Calculated properties

At the mBJ level, BiCs6SbSe6 [R3m, no. 160] shows a median photon energy of the optical transitions of 6.101 eV. At the PET-OMat-S (machine-learned potential) level, CoIn5La [P4/mmm, no. 123] (+2.25% shear strain between [100] and [001]) shows an elastic strain energy of 1.254 meV/atom and a shear component of the stress tensor of 0.746 GPa. According to rVV10, Co4Ir2NiRh [P4/mmm, no. 123] (remark: doubtful) has an enthalpy of formation of 0.1 eV atom⁻¹. According to optPBE-vdW, NiPt [Amm2, no. 38] has a density of electronic states g(E) within roughly 0.2 eV on either side of the Fermi level of 1.646 states/eV per atom, a spin polarisation in the vicinity of the Fermi level of -62.26 % and a largest on-site spin moment of 0.781 μ_B. In the lab, Ni0.5Pt0.5 (alloy, Fm-3m) shows an ordered moment of 0.28 μB (for Ni, magnetic diffuse neutron scattering). According to DFT-LDA, Zr2TiS2Se4 [P3m1] (+1% biaxial strain in the (0001) plane) has a density of electronic states g(E) within roughly 0.2 eV on either side of the Fermi level of 0.166 states/eV per atom. At the DFT (PBEsol) level, CaO6SZr [P312, no. 149] shows a G_VRH of 51.63 GPa, a VRH Young's modulus of 134.8 GPa, an elastic stiffness c11 of 269.7 GPa, an elastic stiffness c12 of 149.3 GPa and an elastic stiffness c13 of 51.26 GPa. At the MACE-MPA-0 (machine-learned potential) level, Cd3CaO4 [Cmmm] shows an enthalpy of formation of -1.7 eV atom⁻¹. At the hybrid DFT (HSE06) level, CuHg3Mg2O6 [C2/m, no. 12] (remark: doubtful: it includes the strain energy of another functional's geometry) shows an enthalpy of formation of -1.1 eV atom⁻¹. At the DFT (r2SCAN) level, ordered CuSn0.5Si0.5Br6 [P-1, no. 2] shows a mass density of 4.160 g/cm^3, an average nearest-neighbor distance of 2.413 angstrom, a cell length a of 7.424 angstrom, a lattice constant b of 7.647 angstrom, a length of lattice vector c of 9.479 angstrom and an average first-shell bond length around the Br site of 2.590 angstrom. According to PBEsol+DMFT, Co4Ni3 [I4/mmm, no. 139] has a long-time d-shell moment in the paramagnet (maximum over sites) of 0.939 μ_B, a largest instantaneous d-shell magnetic moment of 1.662 μ_B and a quasiparticle mass enhancement of 2.405. At the PET-MAD-S 1.6 (machine-learned potential) level, BiCsKMg2Sb [Aem2, no. 39] shows a bulk modulus K of 18 GPa. At the DFT (PBEsol) level, B2Mn5Sn [I4/mcm, no. 140] shows a net spin moment of 1.0 μ_B/atom. At the PET-OMat-S (machine-learned potential) level, CuOs2Rh5 [I4/mmm, no. 139] shows an atomic volume of 14 Å³/atom. At the DFT (r2SCAN) level, ordered Mg0.2Zn0.8S0.2Se0.8 [R3m, no. 160] (+1.5% biaxial strain in the (10-10) plane) shows an effective mass of electrons of 0.15 mₑ. At the PET-OMat-S (machine-learned potential) level, CrHf2Pd [Fm-3m, no. 225] (remark: without LO-TO splitting) shows a maximum zone-center phonon frequency (no LO-TO splitting) of 188 cm^-1. According to DFT (r2SCAN), Mg3Hg3Se2Te4 [P3m1] (remark: without LO-TO splitting) has a maximum zone-center phonon frequency (no LO-TO splitting) of 300 cm^-1. According to hybrid DFT (HSE06), AlGa4NP4 [P1, no. 1] (-2.4% biaxial strain in the (001) plane) has a computed lowest direct bandgap of 2.448 eV, an elastic strain energy of 13.39 meV/atom and a mean in-plane stress σ∥ (positive = tensile) of -4.998 GPa. According to HSE06+D3(BJ), C6H4ClNO2 [P1, no. 1] (at 2 GPa) has an effective mass of electrons of 2.49 mₑ. At the PET-MAD-S 1.6 (machine-learned potential) level, Ti15Al6Bi2As [Fmmm] shows an atomic volume of 17 Å³/atom. At the vdW-DF-cx level, Br4Cs2F2Pb [C2/m, no. 12] shows an enthalpy of formation of -1.9 eV atom⁻¹. At the DFT (r2SCAN) level, TiRuNi3Co3 [Amm2] (remark: doubtful) shows an atomic volume of 12 Å³/atom. According to DFT (PBEsol), Fe6GaGe [P4/mmm, no. 123] has an elastic stiffness c13 of 178.5 GPa, an elastic stiffness c33 of 263.1 GPa, an elastic stiffness c44 of 132.1 GPa, a largest on-site spin moment of 2.291 μ_B, a magnetocrystalline anisotropy energy (positive for an easy axis) of -0.004 meV/atom and a uniaxial magnetocrystalline anisotropy constant Ku (positive for easy axis) of -0.059 MJ/m³. According to DFT (r2SCAN), ordered Sn1.25Si0.75C [P3m1, no. 156] has a density of electronic states g(E) within roughly 0.4 eV on either side of the Fermi level of 0.265 states/eV per atom. According to DFT (PBEsol), AlCu2FeO4 [P-3m1, no. 164] has an enthalpy of formation of -1.6 eV atom⁻¹.